Simulation summary

Formula & Space group & Case & Theory & Calculated band gap [eV] & expt. \\
\hline
CdSnHg2Te4 & Pmmm, #47 & - & DFT-r2SCAN & 0.00 & - \\
half-Heusler YAuSn & - & - & DFT-HSE06 & 0.22 & - \\
Ti3Mn3InP & Amm2, #38 & - & DFT-PBEsol & 0.00 & - \\
In3GaAsSb3 & Amm2, #38 & - & DFT-r2SCAN & 0.00 & - \\
IrNi3Si4 & Pm, #6 & (010) in-plane biaxial strain of -0.75% & rSCAN & 0.00 & - \\
PbSnBr6 & R3 & - & DFT-HSE06 & 2.44 & - \\
copper gallium oxide (CuGaO2) & P63/mmc, #194 & with the lattice vectors of CuAlO2 & DFT-HSE06 & 2.91 & unstrained CuGaO2 (delafossite): optical gap = 3.6 eV (direct absorption edge) \\
PbCaTi2O6 & P4/mmm & - & DFT-HSE06 & 2.72 & - \\
SnSSe & - & sheet & DFT-HSE06 & 1.55 & - \\
rock-salt cesium iodide & - & (001) in-plane biaxial strain of -3% & HSE06@PBE & 5.02 & unstrained CsI (phase not stated): band gap = 6.2 eV (Tl-activated, approximate) \\
vanadium disulfide (VS2) & - & ultrathin sheet, uniaxial strain ε_xx = +1.5%, x ∥ shortest lattice vector & WC & 0.00 & - \\
γ-H2CdO2 & - & - & HSE06@PBE & 3.24 & H2CdO2 (P-3m1): band gap = 4.45 eV (nanostructure, 40 nm, optical absorption) \\
Sr2MgIrO6 & Fm-3m, #225 & (111) in-plane biaxial strain of +1% & DFT-PBE & 0.00 & - \\
GaSb3Te6 & - & sheet & DFT-PBE & 0.00 & - \\
ordered Sn0.4Si0.6 & Imm2, #44 & with the lattice vectors of Ge2Si3 & DFT-r2SCAN & 0.00 & - \\
HfMoS2Te2 & P3m1, #156 & - & SCAN & 0.00 & - \\